DFT results

According to PW91+SOC, Hg_Al (next to 6 Al, 2 Cu and 4 Mo) in Al5CuMo2 [P4/mmm, #123] (with 20% mercury) (remark: doubtful) has an electronic density of states near the Fermi level (within about 0.4 eV) of 0.426 states/eV per atom. At the PBE level, the (100) face of Hf3Ge2 [P4/mbm, #127] (10.6 Å thick layer) shows a computed bandgap energy of 0.0 eV. In the lab, bulk Hf3Ge2 (P4/mbm) shows a band gap of 0 eV (metallic, no gap). At the optB88-vdW level, Cr5W2 [C2/m, #12] (remark: doubtful: it includes the strain energy of another functional's geometry) shows a formation enthalpy of 0.1 eV/atom. At the PBE level, Si3P4 [I-43d, #220] shows an electronic density of states near the Fermi level (within about 0.4 eV) of 0.257 states/eV per atom. According to PBE, the (001) face of CoFe2 [Fmmm, #69] (12.1 Å thick layer) has a workfunction of 4.8 eV. At the PBE level, VInB2O6 [R-3] shows a largest normal-mode wavenumber at the simulation cell's Brillouin-zone center of 1179 cm^-1 and an alloy formation enthalpy from the R-3c parent compounds InBO3 and VBO3 of 10.65 meV per atom. According to HSE06@PBE, the (010) face of orthorhombic lanthanum tantalate (7.3 Å thick layer) has a computed lowest direct bandgap of 5.362 eV. According to PBE, a sheet of NbWTe3S (remark: doubtful) has a workfunction of 4.6 eV. According to PET-MAD-S 1.6 (machine-learned potential), the (010) face of PbBa [Cmcm, #63] (6.5 Å thick layer) has an E_surf of 0.3 J/m². At the PBE level, V_Hg^× in potarite (HgPd) (periodic cell with 32 atoms) shows an electronic density of states near the Fermi level (within about 0.4 eV) of 0.288 states/eV per atom. According to PBE, the (100) face of PtTiSi2 [Pmn21, #31] (3.6 Å thick layer) (remark: doubtful: the gap is so narrow that the bands may be crossed or inverted) has a computed lowest direct bandgap of 0.084 eV. According to rVV10, V_Zn^× in Zn2Mg3O5 [I4/mmm, #139] (50-atom simulation cell, with respect to the elemental phases) (remark: doubtful: it includes the strain energy of another functional's geometry) has an E_f of 3.8 eV. According to PBE, Ga_Ge in platinum digermanide [Pnnm, #58] (12.5% Ga-doped, under +1% (100) epitaxial strain) has a lattice parameter a of 5.795 Å, a b of 6.344 Å, a c lattice constant of 3.009 Å, a mean distance between the dopant and its 4 nearest neighbours of 2.585 Å and an atomic volume change ΔΩ/Ω0 of 0.469 %. At the PBE level, the (001) face of alpha-lead(II) fluoride [Pnma, #62] (15.7 Å thick layer) shows a mean nearest-neighbour distance of 2.408 Å, a film thickness t from the outermost nuclear positions of 13.83 Å and a min. internuclear distance of 2.277 Å. At the EAM (force field) level, MoTa3W4 [Pm, #6] shows a polycrystalline transverse sound velocity of 2.607 km s⁻¹ and a Debye characteristic temperature from elastic data of 338.1 K. At the PBEsol level, the (111) surface of Ta [Im-3m] (4.7 Å film) shows a mean nearest-neighbour distance of 2.598 Å, a film thickness t from the outermost nuclear positions of 3.323 Å and a min. internuclear distance of 2.542 Å.